crystal  space group  system  method  remark  result  measured
tetragonal plutonium diselenide  P4/nmm, no. 129  (001)-plane biaxial strain: +1%  hybrid DFT (HSE06)  -  theoretical bandgap 0.00 eV  -
monoclinic TiNiAl₄  P2/c, no. 13  -  SevenNet-0 (machine-learned potential)  -  E − E(F222 ordering) -83.98 meV atom⁻¹  -
TaVGe  I4/mmm  -  SCAN  doubtful: it includes the strain energy of another functional's geometry  E_form -0.42 eV atom⁻¹  -
tetragonal LiAlTiSe₄  I4̄, no. 82  -  hybrid DFT (HSE06)  -  theoretical bandgap 2.48 eV  -
Cu2CdSiSe4  Pmn21  -  DFT-PBEsol  -  hole eff. mass (directional harmonic avg.) 0.212 m_e; median energy of optical excitations 3.994 eV  -
monoclinic FeSe₄  C2/m, no. 12  lattice parameters set to RuSe₄ values  PBEsol+DMFT  -  highest long-lived on-site d-electron moment in the paramagnetic (PM) phase 0.583 μ_B; maximum instantaneous local moment of a d shell 1.693 μ_B; quasiparticle mass enhancement 1/Z 1.593  -
orthorhombic Fe₃Ir₂PdNi₆  Pmm2, no. 25  (001)-plane biaxial strain: -2.4%  DFT (r2SCAN)  -  theoretical bandgap 0.00 eV  -
Rh2NiAg3  C2/m  -  DFT (LDA)  -  magnetization M 0.12 μB/atom  -
InGa2NAsP  Pm  Pm order with 67% unlike pairs  MACE-MPA-0 (machine-learned potential)  -  E_form -0.20 eV atom⁻¹  -
triclinic C₁₅H₁₅N₃O₂  P1̄, no. 2  under 2 GPa  HSE06+D3(BJ)  -  theoretical E_g (direct) 1.985 eV; hole eff. mass (directional harmonic avg.) 2.116 m_e  -
triclinic Co₆PdPt₃Ni₄  P1, no. 1  -  DFT (r2SCAN)  -  E_form -0.07 eV atom⁻¹  -
monoclinic Ba₂BiTaO₆  -  -  GLLB-SC  -  theoretical bandgap 4.31 eV  Ba2BiTaO6 (R-3): band gap = 3.2 eV (film, 40 nm, optical absorption)